Calculated properties

## zinc-blende indium arsenide, shear strain of +6.75% between the [001] and [110] directions
PBE0 results
remark: doubtful: the step to a band edge, which was taken from another method's bands, may not hold here
calculated minimum direct energy gap: 0.579 eV
observed: unstrained InAs (F-43m): band gap = 0.35 eV (300 K)

## monoclinic ZnSn2GeO4 in No. 8, (100) plane strained biaxially by -1.2%
HSE06@PBE results
calculated minimum direct energy gap: 2.667 eV

## spinel MgRh2O4 in No. 227
DFT (PBE) results
calculated minimum direct energy gap: 1.135 eV

## InS, sheet, +1.2% uniaxial strain along a shortest lattice vector
DFT (PBEsol) results
calculated minimum direct energy gap: 1.896 eV

## SnWO5 in Pmn21
DFT (PBE) results
calculated minimum direct energy gap: 1.157 eV

## tetragonal NaAlTe2 in No. 140
HSEsol results
calculated minimum direct energy gap: 1.957 eV

## cubic ordered Cd0.25Zn0.75Se in No. 215, constrained to the CdZn3S4 lattice
DFT-LDA results
calculated minimum direct energy gap: 1.372 eV
observed: Cd0.25Zn0.75Se (alloy, F-43m): band gap = 2.46 eV (film, 15 K, photoluminescence)

## trigonal Zn6S2Se3Te in No. 156, shear strain of +4.5% between the [0001] and [1-100] directions
HSE06@PBE results
calculated minimum direct energy gap: 1.143 eV